1. V3S2Te4 in P3m1, spins alternating (11-20) planes: rev-vdW-DF2 magnetic moment 0.00 μB/atom
2. Sc2Bi2BaS7 in R32, rhombohedral: r²SCAN V/N 36.4 Å³/atom
3. Sn4C5 in C2/m: HSE (remark: doubtful: it includes the strain energy of another functional's geometry) heat of formation 1.81 eV per atom
4. pretulite (ScPO4): HSE calculated Eg 6.68 eV; vs observed: band gap = 7.2 eV